First-principles data

[r2SCAN] LuS (lutetium monosulfide) (No. 194), (10-10) surface, 15.7 Å slab: work function = 3.83 eV
[r2SCAN] MoPI (No. 186), 2D sheet, N = 3 layers (remark: doubtful): work function = 3.35 eV
[LDA] zirconium carbosulfide MAX phase(11-20) surface, 8.5 Å slab: work function = 3.57 eV
[optB88-vdW] HfZr₂N₃(10-10) surface (No. 164), 8.3 Å slab: work function = 4.03 eV
[PBE] TiCrN2 (P4/mmm), (110) surface, 4.2 Å film: work function = 3.15 eV
[PBEsol] β1-NiZn(110) surface, 7.5 Å slab: work function = 4.62 eV
[PBEsol] FeTeS(100) surface (No. 31), 9.0 Å slab (remark: doubtful): work function = 4.89 eV
[PBE+D3(BJ)] alpha-TiCl3 (R-3), sheet, 2 layers: work function = 5.21 eV
[PW91] ZrNb₂(010) surface (No. 69), 14.8 Å slab: work function = 4.32 eV
[PBE] FeCoNi(11-20) surface (No. 156), 8.0 Å slab: work function = 4.83 eV
[r2SCAN] rock-salt HfC (Fm-3m), (110) surface, 9.8 Å film: work function = 3.52 eV; vs lab value: HfC (Fm-3m): work function 3.47 eV (298 K)
[PBEsol] Ni₂GaSb(100) surface (No. 31), 7.3 Å slab: work function = 4.58 eV
[PBEsol] PtNi3Al4 (P4/mmm), (110) surface, 10.2 Å film: work function = 4.84 eV
[r2SCAN] Y2C electride (R-3m), (11-20) surface, 9.0 Å film: work function = 2.79 eV; vs lab value: Y2C (R-3m): work function 2.9 eV (polycrystal, photoelectron spectroscopy)
[PBEsol] PtCu₂(010) surface (No. 11), 4.0 Å slab: work function = 4.90 eV
[PBEsol] tellurium-I(10-11) surface, 5.3 Å slab: work function = 4.60 eV; vs lab value: Te (P3121): work function 5 eV (photoelectric)
[PBE] TaNbN2 (Imm2), (100) surface, 7.4 Å film: work function = 4.23 eV
[r2SCAN] L12 PtAu3 (Pm-3m), (111) surface, 7.0 Å film: work function = 5.47 eV
[LDA] MoReS₄ (No. 12), 2D sheet, thickness 1 layer: work function = 4.79 eV
[r2SCAN] Sn₃SeTe₂(010) surface (No. 12), 6.6 Å slab: work function = 4.26 eV
[r2SCAN] IrGa₃(100) surface (No. 136), 9.7 Å slab: work function = 4.80 eV
[r²SCAN+SOC] W3GeSi5 (Fmm2), (010) surface, 6.8 Å film: work function = 4.33 eV
[LDA] ZrSeTe (No. 156), 2D sheet, N = 3 layers (remark: doubtful): work function = 5.17 eV
[PBE] TiS (titanium monosulfide) (No. 187), (11-20) surface, 9.8 Å slab: work function = 3.63 eV
[PBE+D3(BJ)] SnNb₂S₆ (No. 12), 2D sheet, N = 2 layers: work function = 5.58 eV
[LDA] TiSnS4 (P2/m), sheet, 4 layers: work function = 6.47 eV
[PBEsol] Al₂Ni(11-20) surface (No. 164), 7.0 Å slab: work function = 4.33 eV
[PBE] Hf₂ZrS₆, neutral vacancy on the sulfur sublattice (V_S) (next to 2 Hf and 1 Zr) in a sheet, 27-site supercell: work function = 4.97 eV
[PBEsol] ScIn₂GaN₄(11-20) surface (No. 166), 8.0 Å slab: work function = 4.38 eV
[PW91] CoCu(11-20) surface (No. 187), 6.1 Å slab: work function = 4.15 eV
[PBE] rock-salt lutetium monoselenide(110) surface (No. 225), 8.0 Å slab: work function = 3.34 eV
[PBE] YCu, (110) film, about 7 Å thick, with Gd for the outermost Y: work function = 3.10 eV